- Cs3OI (#221), at the lattice parameters of Rb3OI: LDA lowest q = 0 optical phonon frequency ν_opt (minus sign if imaginary) -143.7 1/cm
- ZrCo2Sn (#139): vdW-DF-cx net spin moment 0.5 Bohr magnetons per atom; vs experiment: ZrCo2Sn (Fm-3m): saturation moment per atom = 0.41 μB
- FeCu2Ga4 (#139): HSE06 (remark: doubtful: a missing or small moment may come from starting with too little spin, or none) density of states within about 0.2 eV of the Fermi energy 0.309 states/eV per atom
- ordered Na0.5Li1.5BeS2 (#8): optPBE-vdW calculated band-gap energy 4.2 eV
- TiCoAl5 (#123): LDA density of states within about 0.2 eV of the Fermi energy 0.390 states/eV per atom
- Sc4Zr2In2ON (#139): MACE-MPA-0 (machine-learned potential) heat of formation -1.3 eV per atom
- BaPbSe2 (#166): PET-MAD-S 1.6 (machine-learned potential) V/N 33 Å³ per atom
- WC-type molybdenum phosphide, -1.5% (11-20) biaxial strain: PET-OMat-S (machine-learned potential) V/N 14 Å³ per atom; vs experiment: unstrained MoP (P-6m2): volume = 14.35 Å³/atom (diffraction)